DFT results

* FePt2Ni in P4/mmm: MACE-MPA-0 (machine-learned potential) (remark: not the ground state) bulk elastic modulus 217 GPa
* CsKHCl in P4mm, -1.2% uniaxial strain along [001]: DFT (PBEsol) average strain perpendicular to the loading direction 0.228 %
* Mg2GeSnO6 in Cc, +1% biaxial strain in the (100) plane: DFT (r2SCAN) hole effective mass (harmonic mean over directions) 5.067 mₑ, strain energy 0.950 meV/atom, mean in-plane normal stress in the tension-positive convention 1.510 GPa
* WMoCo6 in P-6m2, at 20 GPa: DFT (PBEsol) total magnetic moment per atom 0.00 μB per atom
* Sc2PbHfO6 in Pmn21: DFT (r2SCAN) (remark: doubtful: it includes the strain energy of another functional's geometry) E_f -3.30 eV per atom
* zirconia in P42/nmc, +2% uniaxial strain along [110]: DFT (LDA) (remark: doubtful) hole effective mass (harmonic mean over directions) 1.403 mₑ
* SnGe in P63/mmc: DFT (r2SCAN) mean atomic volume 24.1 Å^3/atom
* SrHfH6 in C2/m: DFT (PBEsol) theoretical VBM–CBM gap 0.00 eV
* LiCuIn2S4 in I-4: PET-OMAD-S (machine-learned potential) lowest zone-centre optic mode frequency (negative when imaginary) 75.34 cm-1
* MgCu2O4 in I41/a: WC electron effective mass m* 2.17 mₑ
* δ′-LiAl3 in Pm-3m, +0.75% uniaxial strain along [111]: DFT (PBEsol) mean atomic volume 16.2 Å^3/atom
* TaNbO5 in Pm, -0.75% uniaxial strain along [100]: DFT (PBE) lattice parameter a 3.837 Å, length of lattice vector b 3.883 Å, c 6.862 Å, volumetric mass density 5.970 g/cm^3, mean distance to the closest neighbouring atom 1.933 Å, distance from oxygen to the closest atom in its first coordination shell 1.877 Å
* La2C2IBr, atomically thin sheet: DFT (PBE) electron work function 4.66 eV
* Nb4P2O in P-6m2, at 8 GPa: DFT (PBEsol) lattice parameter a 3.432 Å, c 10.16 Å, volumetric mass density 7.203 g/cm^3, mean distance to the closest neighbouring atom 2.229 Å, distance from oxygen to the closest atom in its first coordination shell 1.981 Å, longest O bond length in the first coordination shell 2.125 Å
* HfPtS4 in P2/m, +2.4% biaxial strain in the (100) plane: rev-vdW-DF2 strain energy 9.809 meV/atom, mean in-plane normal stress in the tension-positive convention 3.249 GPa
* Ni4Sn3Si in Pm, +3% biaxial strain in the (010) plane: WC D(E) averaged from about 0.2 eV below to about 0.2 eV above E_F 0.347 states/eV per atom
* Ga2Al2GeO8 in C2/m: HSE06@PBE theoretical lowest direct bandgap 4.921 eV
* BaSrHf2O6 in Cmmm, -1.5% uniaxial strain along [100]: DFT (PBEsol) strain energy 2.969 meV/atom, axial stress under uniaxial loading (tensile positive) -4.341 GPa
* Ta6O13 in C2/m, +1.6% biaxial strain in the (001) plane: DFT (PBE) mean atomic volume 14.1 Å^3/atom
* SnSe, sheet, -2% biaxial strain in its plane: HSE06@PBE electron affinity 3.05 eV
* Mg7PbSe6Te2 in Amm2: DFT (PBEsol) hole effective mass (harmonic mean over directions) 1.838 mₑ
* β′-AgZn in Pm-3m: DFT (PBEsol) mean atomic volume 15.2 Å^3/atom [lab value: volume = 15.72 Å³/atom (diffraction)]
* FeSi-type RuSi in P213: DFT (LDA) mean atomic volume 12.8 Å^3/atom
* LiCaP in P-62m: AM05 electron effective mass m* 0.35 mₑ
* Ti4Fe2O in C2/m, +1% biaxial strain in the (001) plane: DFT (PBE) (remark: doubtful) lattice parameter a 4.496 Å, length of lattice vector b 9.489 Å, c 4.413 Å, volumetric mass density 5.639 g/cm^3, mean distance to the closest neighbouring atom 2.013 Å, distance from iron to the closest atom in its first coordination shell 1.927 Å
* cadmium metaarsenate in P-31m: DFT (PBE) lowest zone-centre optic mode frequency (negative when imaginary) 122.4 cm-1
* Ti2Ge in Fd-3m: DFT (LDA) theoretical VBM–CBM gap 0.00 eV
* InGaSe2 in R3m: PBE+D2 (remark: doubtful: it includes the strain energy of another functional's geometry) E_f -0.42 eV per atom
* Sn3GeO8 in Cmmm, -2% uniaxial strain along [001]: rigid-ion Morse (force field) mean atomic volume 11.2 Å^3/atom
* Al4TeSe2S in P3m1, +1.6% uniaxial strain along [1-100]: PBE+D3(BJ) average strain perpendicular to the loading direction -0.353 %
* titanium disulfide, atomically thin sheet, on the lattice of TiSe2: hybrid DFT (HSE06) theoretical VBM–CBM gap 1.21 eV
* InGaN2 in P3m1: DFT (LDA) (remark: without LO-TO splitting) top zone-centre optical mode 666 cm-1